Simulation summary

| Compound | Space group | System | Method | Volume [Å³/atom] | expt. |
|---|---|---|---|---|---|
| KZnSb | P-6m2, no. 187 | - | HSEsol | 31 | KZnSb (P63/mmc): volume = 31.24 Å³/atom (diffraction) |
| K3Ag3Sb2 | I-43m | - | r2SCAN | 31 | - |
| K2CuScBr6 | P2_1/c, no. 14 | spin-restricted | r2SCAN+rVV10 | 28 | - |
| chlorosilane (SiH3Cl) | Cmc2_1, no. 36 | - | optB86b-vdW | 17 | - |
| ScFe3B2 | P6/mmm, no. 191 | - | r2SCAN | 11 | - |
| AgPbTe2 | Fd-3m, no. 227 | - | r2SCAN+rVV10 | 29 | - |
| Cu2ZnB2S5 | P2_1, no. 4 | - | r2SCAN | 16 | - |
| Li3Bi | P63/mmc | - | r2SCAN | 21 | - |